First-principles data

We ran r²SCAN on the (001) surface plane of Cs3La(N3)6 (P-1) (outermost layer N, subsurface N and CsN) and found that its surface energy σ is 0.16 J/m2.
We ran r²SCAN on the (100) surface plane of Sr3Pt4Al4 (I-43m) (outermost layer 2 Pt, subsurface 2 Al) and found that its mean in-plane tensile surface stress is -0.2 N/m.
We ran r2SCAN with HSE06 band edges on a nitrogen-for-sulfur substitution (NS) in Mg3SeS2 (Immm) (remark: further charges may be stable) and found that its acceptor ionization energy (-1/0) is 0.40 eV and its trap depth Ec − Et (-1/0) is 2.82 eV.
We ran r²SCAN on GaCrNbO6 (P4_2nm) and found that its saturation magnetisation μ_0M_s is 0.25 T.
When a neutral O vacancy in BaMn2O(PO4)2 (C2) (site 2b at 0 0.68 0.5, O-rich) is calculated with r2SCAN+U, the defect formation energy is 0.84 eV.
We ran r2SCAN with HSE06 band edges on a silicon-for-gallium substitution (SiGa) in CuPt-type InGaP2 (Δμ at the growth limit of lowest defect ΔHf) and found that its ΔHf (EF = E_VBM + Eg/2) is 0.23 eV.
When the (001) surface plane of BaCo3O6 (C2/m) (outermost layer half a layer of Ba, subsurface 3 O, from the bulk band edges) is calculated with r2SCAN+U, the IP is 2.16 eV.
When Al on Zn's site in CaZnF4 (I41/a) is calculated with r2SCAN with HSE06 band edges, the photoluminescence linewidth at 300 K for recombination of a valence-band hole with the defect in charge state 0 is 0.90 eV.
We ran r²SCAN on the (100) surface plane of FeSbTe (P2_1/c) (outermost layer Te, subsurface Fe) and found that its mean in-plane tensile surface stress is 0.0 N/m.
We ran r2SCAN with HSE06 band edges on a tin-for-bismuth substitution (SnBi) in Y3BiO7 (P-1) (1b lattice site, (x, y, z) = (0, 0, 0.5), host decomposition phases as chemical reservoirs) (remark: further charges may be stable) and found that its ΔHf (EF = E_VBM + Eg/2) is 0.59 eV.
We ran r²SCAN on the (001) surface plane of TiGeSi (Fdd2) (outermost layer half a layer of Si, subsurface Ti) and found that its work function φ is 4.12 eV.
We ran r²SCAN on the (10-10) surface plane of PtAuIn2 (P-3m1) (outermost layer In, subsurface PtAu) and found that its vertical relaxation of surface indium (negative towards the centre of the slab) is -0.22 Å.
When interstitial nitrogen (N_i) in NaPO3NH3 (P6_3) is calculated with r2SCAN with HSE06 band edges, the trap level Et − Ev (0/+1) is 2.21 eV, the donor ionization energy (0/+1) is 4.85 eV, the acceptor ionization energy (-1/0) is 3.67 eV, the trap depth Ec − Et (-1/0) is 3.40 eV, the trap level Et − Ev (-3/-1) is 5.13 eV and the trap depth Ec − Et (-3/-1) is 1.94 eV.
When a magnesium-for-lanthanum substitution (MgLa) in fergusonite LaNbO4 is calculated with HSE, the trap level Et − Ev (+2/+3) is 0.44 eV and the trap depth Ec − Et (+2/+3) is 4.92 eV.
We ran r²SCAN on Ca5AgO6 (C2/m) and found that its energy above hull (E_hull) is 40 meV per atom, its cohesive energy is 5.21 eV atom⁻¹ and its calculated density is 4.11 g cm⁻³.
We ran r2SCAN+rVV10 on LaSmNBr3 (C2/m) and found that its volume is 27.7 Å3/atom.
When the (0001) surface plane of SrB2S4 (R-3) (outermost layer Sr, subsurface 3 S, from the bulk band edges) is calculated with r²SCAN, the IP is 7.30 eV.
When MnSiN2 (Pna2_1) is calculated with r²SCAN, the volume is 10.7 Å3/atom. In the lab, it shows a volume of 10.83 Å³/atom (diffraction).
We ran r2SCAN with HSE06 band edges on an oxygen vacancy defect (VO) in CaTe2O5 (P2_1/c) (4e site (0.48, 0.61, 0.09)) (remark: further charges may be stable) and found that its trap level Et − Ev (0/+2) is 2.30 eV and its trap depth Ec − Et (0/+2) is 2.41 eV.
We ran HSE on F on O's site next to N on O's site in cubic Sc2O3 (Ia-3) and found that its trap level Et − Ev (+2/+3) is 1.63 eV, its trap depth Ec − Et (+2/+3) is 4.07 eV, its trap level Et − Ev (+1/+2) is 1.68 eV, its trap depth Ec − Et (+1/+2) is 4.02 eV, its trap level Et − Ev (0/+1) is 1.95 eV and its donor ionization energy (0/+1) is 3.74 eV.
We ran RPA+ on HSE06's orbitals on F migration by the vacancy mechanism in Al2O3 (corundum, on O's site, paired with a vacancy of O, charge +1) (remark: At the highest saddle the closed shell isn't the lowest electronic state; this method missed its lab check) and found that its 3D migration barrier is 4.85 eV.
We ran r2SCAN with HSE06 band edges on a sodium-for-rubidium substitution (NaRb) in Rb3PdH5 (P4/mbm) (4h site at (0.18, 0.68, 0.5), in equilibrium with the host's decomposition products) and found that its E_f(q = +2, EF = E_VBM) is -2.27 eV, its E_f(q = 0, EF = E_VBM) is 0.28 eV, its E_f(q = -1, EF = E_VBM) is 4.21 eV and its E_f(q = -2, EF = E_VBM) is 8.40 eV.
When the (111) surface of ZrRh2Pt (P4/mmm) (ending in ZrRh2Pt over ZrRh2Pt) is calculated with r²SCAN, the surface energy σ is 2.27 J/m2.
We ran HSE on a magnesium-for-lutetium substitution (MgLu) in TlLuTe2 (R-3m) and found that its acceptor ionization energy (-1/0) is 0.00 eV and its trap depth Ec − Et (-1/0) is 0.96 eV.